DFT results

Within LAK, polar orthorhombic zirconium dioxide (+3.6% shear strain between [001] and [010]) is found to have a theoretical smallest valence-to-conduction band gap at the same k-point of 4.608 eV. In experiments on unstrained ZrO2 (monoclinic, P21/c), the smallest direct gap is 5.3 eV (electron energy loss spectroscopy).

KNN (space group No. 6) (-0.75% biaxial strain in the (001) plane) was studied in r²SCAN, where its theoretical smallest valence-to-conduction band gap at the same k-point equals 3.122 eV.

Within LC-ωPBE, AgHS (space group No. 39) (+0.75% biaxial strain in the (100) plane) is found to have a theoretical smallest valence-to-conduction band gap at the same k-point of 8.684 eV.

Within vdW-DF3-opt2, Pb<sub>3</sub>Ca<sub>2</sub>O<sub>8</sub> (space group No. 12) (at 5 GPa) is found to have a theoretical smallest valence-to-conduction band gap at the same k-point of 1.463 eV.

Co<sub>2</sub>SbAsS<sub>2</sub> (space group No. 4) (+2% uniaxial strain along [001]) was studied in r²SCAN, where its theoretical smallest valence-to-conduction band gap at the same k-point equals 0.994 eV.

Ga<sub>2</sub>BeSiN<sub>4</sub> (space group No. 121) (on the lattice of BeAl2SiN4) was studied in LMBJ, where its theoretical smallest valence-to-conduction band gap at the same k-point equals 4.848 eV.

Within GW (G0W0@PBE), aluminium vanadate (space group No. 216) (at 6 GPa) is found to have a theoretical smallest valence-to-conduction band gap at the same k-point of 7.019 eV.

Cu<sub>2</sub>MgGeSe<sub>4</sub> (space group No. 121) (+3% uniaxial strain along [001], other dimensions held) was studied in evGW0@r²SCAN, where its theoretical smallest valence-to-conduction band gap at the same k-point equals 0.744 eV.

Within DD-RSH-CAM, LaAuOSe (space group P4/nmm) is found to have a theoretical smallest valence-to-conduction band gap at the same k-point of 1.607 eV.

B<sub>3</sub>PAsSb (space group No. 8) was studied in DD-RSH-CAM, where its theoretical smallest valence-to-conduction band gap at the same k-point equals 1.625 eV.

Al<sub>2</sub>CdSeTe<sub>3</sub> (space group No. 1) (+3% uniaxial strain along [010], other dimensions held) was studied in DD-RSH-CAM, where its theoretical smallest valence-to-conduction band gap at the same k-point equals 2.637 eV.

chalcopyrite ZnSnAs2 (space group I-42d) (+0.5% biaxial strain in the (001) plane) was studied in GW (G0W0@HSE06), where its theoretical smallest valence-to-conduction band gap at the same k-point equals 0.714 eV. In experiments on unstrained ZnSnAs2 (I-42d), the band gap is 0.75 eV.